- In2PAs (P-4m2): PBEsol+D3 (remark: without LO-TO splitting) highest zone-center phonon 307 cm-1
- rock-salt indium nitride: GGA-PBEsol (remark: without LO-TO splitting) highest zone-center phonon 277 cm-1 [observed: InN (F-43m): highest zone-centre phonon = 457 cm⁻¹ (film, Raman scattering)]
- ordered InSe0.5S0.5, 2D slab, biaxial in-plane strain ε = +2.4%: GGA-PBEsol (remark: without LO-TO splitting) highest zone-center phonon 257 cm-1
- Hf5CN4 (R-3m, no. 166): PET-OMAD-S (machine-learned potential) (remark: without LO-TO splitting) highest zone-center phonon 632 cm-1